Calculated properties

Calculations on ordered Mg0.5Zn0.5O (space group R3m) ((0001) in-plane biaxial strain of +2.4%) with PBE0 yield a calculated energy gap of 3.99 eV. In the lab, Mg0.5Zn0.5O (alloy, P63mc) shows a band gap of 4.5 eV (film). Calculations on Cu2ZnHfSe4 (space group I-42m) with r2SCAN meta-GGA yield a calculated energy gap of 1.19 eV. Calculations on Ta2Nb2WC5 (space group R-3m) (-1% biaxial strain in the (0001) plane) with DFT (PBEsol) yield a calculated energy gap of 0.00 eV. Calculations on GaB2N2As (space group Cm) (+2.4% biaxial strain in the (001) plane) with PBE0@PBE yield a calculated energy gap of 2.26 eV. With DFT (PBE), we obtain for Al3V3N8 (space group Pm) a calculated energy gap of 0.48 eV. With PW91, we obtain for Ti2CN (space group Pmm2) a calculated energy gap of 0.00 eV. Calculations on InAl2As3 (space group P3m1) with HSE06 hybrid DFT yield a calculated energy gap of 1.35 eV. Calculations on ordered Sr0.5Ca0.5TiO3 (space group P4mm) ((001) in-plane biaxial strain of +2.4%) with DFT (PBEsol) yield a calculated energy gap of 1.79 eV. Calculations on ZrRuN2 (space group R-3m) (uniaxial [11-20] strain of +3%) with HSE06@PBE yield a calculated energy gap of 1.64 eV. With HSE06 hybrid DFT, we obtain for Ga2Al2SnO8 (space group C2/m) ((100) in-plane biaxial strain of +2%) a calculated energy gap of 4.54 eV. With DFT (PBE), we obtain for In2AgSn (space group P-3m1) (using the In2CuSn cell parameters) a calculated energy gap of 0.00 eV. With DFT (PBEsol), we obtain for YInGa2N4 (space group Pmmm) (P = 10 GPa) a calculated energy gap of 0.00 eV. Calculations on TaMoSe4 (space group P-6m2) (+2.4% axial strain along [1-100] at fixed cross-section) with optB88-vdW yield a calculated energy gap of 0.00 eV. With HSE06+D3(BJ), we obtain for In4P2NSb (space group Cm) (remark: doubtful: the step to a band edge, which was taken from another method's bands, may not hold here) a calculated energy gap of 0.00 eV. With HSE06@PBE, we obtain for hafnia (space group C2/m) ((100) in-plane biaxial strain of -1.6%) a calculated energy gap of 6.94 eV. As measured, unstrained HfO2 (phase not stated) has a band gap of 5.6 eV. Calculations on ordered W0.5Mo0.5Se2 (space group P-6m2) (uniaxial [0001] strain of -1.5%) with GW (G0W0@PBE) yield a calculated energy gap of 1.08 eV. Experimentally, W0.5Mo0.5Se2 (monolayer, P63/mmc) has an optical gap of 1.57 eV (monolayer, 300 K, photoluminescence). Calculations on TaPtSe4 (space group C2/m) (at 4 GPa) with DFT-LDA yield a calculated energy gap of 0.00 eV. Calculations on Au2PdIn (space group P4/mmm) ((001) in-plane biaxial strain of -1%) with DFT-LDA yield a calculated energy gap of 0.00 eV. With r2SCAN meta-GGA, we obtain for TaNb2Ru9 (space group Cmmm) a calculated energy gap of 0.00 eV. With r2SCAN meta-GGA, we obtain for HCl (space group I4mm) (at 4 GPa) a calculated energy gap of 4.88 eV. With DFT-LDA, we obtain for ordered Ta0.5Nb0.5P (space group P3m1) a calculated energy gap of 0.00 eV. With DFT (PBEsol), we obtain for cesium lead trichloride (space group R3m) a calculated energy gap of 1.83 eV. With GW (G0W0@PBE), we obtain for wurtzite gallium(III) phosphide a calculated energy gap of 2.03 eV. In experiments on GaP (P63mc), the band gap is 2.19 eV (nanostructure, film, 10 K, photoluminescence excitation). With revPBE, we obtain for β-lithium aluminide (space group Fd-3m) ((001) in-plane biaxial strain of -0.75%) a calculated energy gap of 0.00 eV. In experiments on unstrained LiAl (NaTl type, Fd-3m), the band gap is 0 eV (metallic, no gap).